Computed values

KNiRuF6 [P1] was studied in r²SCAN, where its site magnetic moment (max.) equals 1.70 Bohr magnetons, its volume magnetization μ$_{0M}$ equals 0.08 T and its lowest energy among non-FM spin configurations, referenced to FM equals -5 meV per magnetic atom.
Within r²SCAN, K2RuTaO6 [P63/mmc] is found to have a net magnetization of 0.0 μB/atom.
cubic Co$_{13}$Ni$_{10}$B$_{6}$ [#225] was studied in r²SCAN, where its site magnetic moment (max.) equals 1.96 Bohr magnetons, its volume magnetization μ$_{0M}$ equals 0.97 T, its abs(P(E$_{F}$)) equals 60 % and its lowest energy among non-FM spin configurations, referenced to FM equals 38 meV per magnetic atom.
monoclinic CrMoF$_{6}$ [#14] was studied in r²SCAN with spin-orbit coupling, where its magnetic canting angle θ equals 4.11 ° and its weak ferromagnetic moment per magnetic atom equals 0.214 Bohr magnetons.
Within r²SCAN+D4, monoclinic ordered Au$_{3}$Se$_{0.5}$S$_{1.5}$ [#8] is found to have a volume of 23 Å3/atom.
Na$_{1.5}$Li$_{1.5}$AlF$_{6}$ garnet was studied in HSE06, where its calculated minimum direct band gap equals 9.85 eV.
Ac2ThTe4 [I-42d] was studied in r²SCAN+rVV10, where its net magnetization equals 0.0 μB/atom.
NaMnO2 [Pmmn] was studied in r²SCAN+U, where its lowest energy among non-FM spin configurations, referenced to FM equals -74.6 meV per magnetic atom.
Within PBE, SiO2 [C2/c] is found to have a volume of 14 Å3/atom. In experiments on it, the volume is 12.67 Å³/atom (298 K, diffraction).
Fr5Co2O7 [Cmm2] was studied in r²SCAN+U (remark: the magnetic order is undecided), where its net magnetization equals 0.0 μB/atom.
orthorhombic Na$_{3}$GaTiO$_{5}$ [#33] was studied in r²SCANh, where its calculated band gap equals 4.7 eV.
hexagonal ordered Ba$_{0.25}$Sr$_{0.75}$MnO$_{3}$ [#187] was studied in r²SCAN+U, where its net magnetization equals 0.0 μB/atom.
tetragonal Cd$_{2}$SiS$_{4}$ [#121] was studied in HSE06, where its calculated band gap equals 3.2 eV.
Within r²SCAN+rVV10, rhombohedral Mg$_{3}$TeO$_{6}$ [#148] is found to have a net magnetization of 0.0 μB/atom.
orthorhombic Pd$_{3}$Sn$_{2}$ [#62] was studied in PBE, where its crystal density equals 9.83 g/cm^3, its ΔE vs. competing phases equals 12 meV/atom, its cohesive energy equals 4.01 eV/atom and its DOS at E$_{F}$ equals 0.51 per eV per atom. Experiment gives Pd3Sn2 (stannopalladinite, P63/mmc) a density of 9.79 g/cm³ (X-ray density).
Within r²SCAN, orthorhombic LaRuC$_{2}$ [#63] is found to have a calculated band gap of 0.0 eV.